r2SCAN gives Na2TaBiS6 (space group R-3, #148) a cell volume per atom of 23 Å³/atom. r2SCAN+rVV10 predicts that WIn2OF5 (space group I4mm) has a DOS near EF (about ±0.2 eV) of 0.607 states/eV per atom. PET-OMat-S (machine-learned potential) gives TaCrGe (space group P-62m, #189) a bulk modulus B0 of 208 GPa. HSE06 gives LiZnCdGaSe4 (space group I-4) (+2.25% biaxial strain in the (110) plane, other dimensions held) a calculated band gap of 2.3 eV. SevenNet-0 (machine-learned potential) gives Ga4NbSe8 (space group C2/m, #12) (remark: without LO-TO splitting) a maximum zone-center phonon frequency (no LO-TO splitting) of 266 cm-1. r2SCAN gives GdVO4 (space group I4_1/amd, #141) (-0.8% [001] uniaxial strain) a magnetization M of 1.2 Bohr magnetons per atom. PBEsol gives NiV2MoO6 (space group R3, #146) (remark: not the ground state) a cell volume per atom of 10 Å³/atom. SCAN+rVV10 gives CuAl3As2Te2 (space group P-4m2) a cell volume per atom of 25 Å³/atom. HSE06+D3 gives bcc Ar (space group Im-3m) (remark: doubtful: two programs disagree under rVV10) a mean NN distance of 3.818 Å, an a of 4.408 Å and a minimum pair distance r_min around Ar sites of 3.818 Å. PBEsol gives BiZnSbO (space group P4/nmm, #129) (lattice fixed to that of YZnSbO) a DOS near EF (about ±0.2 eV) of 0.160 states/eV per atom. r2SCAN+D3(BJ)-ATM gives C8H6O2 (space group P2_1/c, #14) a cell volume per atom of 10 Å³/atom. r2SCAN predicts that CsAsF4 (space group C2, #5) (remark: doubtful) has a harmonic mean of the directional hole effective masses of 5.731 m_e. HSE06+D3(BJ) predicts that TaNbSSe3 (space group P-3m1) (at 8 GPa) has a calculated band gap of 0.0 eV. MACE-MPA-0 (machine-learned potential) gives Mg4Pt2GaPb (space group P-6m2, #187) a G_VRH of 26.99 GPa, a VRH Young's modulus of 72.78 GPa, an elastic constant C11 of 120.2 GPa, an elastic constant C12 of 92.52 GPa, an elastic constant C13 of 32.25 GPa and an elastic constant C33 of 165.4 GPa. LDA gives SrMnCl4 (space group P2/m, #10) (lattice fixed to that of CaMnCl4) a magnetization M of 0.8 Bohr magnetons per atom. PBEsol gives CsScH2P2O8 (space group P2_1/c, #14) (+1.5% [100] uniaxial strain) a calculated minimum direct band gap of 5.034 eV. SevenNet-l3i5 (machine-learned potential) gives PuPt3 (space group Pm-3m) a cell volume per atom of 18 Å³/atom. As measured, it has a volume of 17.29 Å³/atom (diffraction). PBEsol+D3 predicts that Ag3TeS3F (space group R3m, #160) has a formation energy from the elements of -0.3 eV per atom. HSE06+D3 gives ordered Ga2S2Te0.5Se0.5 (space group Cm, #8) a calculated band gap of 1.0 eV. PET-OMat-S (machine-learned potential) gives Y2ZrCu6 (space group P6/mmm) a bulk modulus B0 of 84 GPa. PET-OMAD-S (machine-learned potential) gives NbNi3 (space group Pmmn, #59) (-2% [100] uniaxial strain) a cell volume per atom of 12 Å³/atom. In experiments on unstrained NbNi3 (Pmmn), the volume is 12.32 Å³/atom (diffraction). SCAN gives Hf2AlSi2 (space group Immm, #71) (remark: doubtful: it includes the strain energy of another functional's geometry) a formation energy from the elements of -0.6 eV per atom. HSE06 gives Zr3NbAl2C2 (space group P3m1) an elastic constant C33 of 255.3 GPa, an elastic constant C44 of 114.0 GPa, a Poisson's ratio νH in the Hill approximation of 0.204, a vL (polycrystal) of 7.221 km/s, a polycrystalline transverse sound velocity of 4.405 km/s and a Debye temperature (elastic) of 570.1 K. rev-vdW-DF2 predicts that Nb2MoS2Se4 (space group P3m1, #156) has a cell volume per atom of 21 Å³/atom.